Ni2SeS in P-6m2; DFT-r2SCAN; average volume per atom: 14.2 Å3/atom
Li2VNbO6 in R3; DFT-r2SCAN; average volume per atom: 10.0 Å3/atom
Ga2AlAs3 in Imm2, uniaxial [010] strain of +2%; PET-OMAD-S (machine-learned potential); average volume per atom: 23.0 Å3/atom
SiSn in P6_3mc; DFT-PBE; average volume per atom: 27.8 Å3/atom
Ti6ZnSn in P-6m2, -1% biaxial strain parallel to (11-20); DFT-PBE; average volume per atom: 17.1 Å3/atom
HfReS2Se2 in P3m1, +3% biaxial strain parallel to (0001); rev-vdW-DF2; average volume per atom: 22.1 Å3/atom
Cd2ZnSe3 in P3m1; MACE-MPA-0 (machine-learned potential); average volume per atom: 28.0 Å3/atom
Hf4GaN3 in P63/mmc; DFT-PBEsol; average volume per atom: 13.2 Å3/atom
Pb2In in I4/mmm; DFT-PBE; average volume per atom: 31.0 Å3/atom
CsCl-type PdCu; WC; average volume per atom: 13.1 Å3/atom; vs measured: volume 13.34 Å³/atom (diffraction)
IrNiGe2 in Pmn2_1, +2% biaxial strain parallel to (001); DFT-PBE; average volume per atom: 15.3 Å3/atom
Ge2Sb2Te5 in Cm; PET-OMat-S (machine-learned potential); average volume per atom: 32.3 Å3/atom
Ge2S2TeSe in P3m1; optB88-vdW; average volume per atom: 23.7 Å3/atom
Li3CoF6 in R-3; PET-OMat-S (machine-learned potential); average volume per atom: 10.2 Å3/atom
HfNb2N3 in I4/mmm, +0.5% biaxial strain in the (110) plane; DFT-r2SCAN; average volume per atom: 11.2 Å3/atom
NbNi9Ga2 in P4/mmm; DFT-PBEsol; average volume per atom: 11.3 Å3/atom
BP in P6_3/mmc; DFT-PBEsol; average volume per atom: 10.1 Å3/atom; vs measured: BP (F-43m): volume 11.77 Å³/atom (diffraction)
layered hexagonal AlN in P63/mmc; MACE-MPA-0 (machine-learned potential); average volume per atom: 9.9 Å3/atom; vs measured: AlN (P63mc): volume 10.43 Å³/atom (diffraction)
chalcopyrite MgSiP2; DFT-PBEsol; average volume per atom: 20.7 Å3/atom; vs measured: volume 20.65 Å³/atom (diffraction)
Li2SnV3O8 in Cc; PBE+U; average volume per atom: 10.9 Å3/atom
Hf2ZrO6 in P-3m1; SevenNet-0+D3(BJ) (machine-learned potential); average volume per atom: 10.9 Å3/atom
hcp Hf; DFT (LDA); average volume per atom: 20.7 Å3/atom; vs measured: volume 22.35 Å³/atom (diffraction)
CuAlC2O6 in R-3, +0.75% biaxial strain parallel to (0001); DFT-PBEsol; average volume per atom: 9.1 Å3/atom
α-Fe, Fmmm symmetry prior to relaxation; EAM (force field); average volume per atom: 11.8 Å3/atom; vs measured: volume 11.84 Å³/atom (diffraction)